Simulation summary

formula  space group  case  theory  theoretical E_gap [eV]  observed
CuBr (cuprous bromide)  P6₃/mmc  -  WC  0.38  CuBr (cubic, F-43m): band gap = 2.94 eV (300 K, direct)
TiTa₆ intermetallic  R3̄  +0.75% isotropic strain within the (0001) plane  DFT-PBEsol  0.00  -
gold indium telluride (AuInTe₂)  P6̄m2  at 0.5 GPa  DFT-PBEsol  0.00  -
AsI₃ (arsenic(III) iodide)  -  ultrathin sheet, biaxial strain ε∥ = +1%  PBE+D3(BJ)  2.26  -
aluminum gallium nitride (AlGaN₂)  P3m1  -1.5% uniaxial strain parallel to [11̄00]  GW (G₀W₀@PBE)  4.03  -
indium gallium aluminum antimonide (InGaAlSb₃)  Imm2  under uniaxial strain of +1% in the [001] direction, other dimensions fixed  HSE06@PBE  0.82  -
barium zirconium titanium oxide (Ba₂ZrTiO₆)  P4mm  -  GW (G₀W₀@PBE)  4.10  Ba2ZrTiO6 (alloy, Pm-3m): band gap = 3.3 eV (diffuse reflectance)
PtSe₂ (platinum(IV) selenide)  -  ultrathin sheet  hybrid DFT (HSE06)  1.99  -
YSeH  P6̄m2  -2.4% uniaxial strain parallel to [112̄0]  DFT-PBEsol  1.50  -
Al₂SbBr  P6̄m2  -  DFT (LDA)  0.00  -
L12 NiPt₃  -  -  rev-vdW-DF2  0.00  -
NiCu₄Al₂ intermetallic  R3m  +0.75% isotropic strain within the (0001) plane  DFT-PBEsol  0.00  -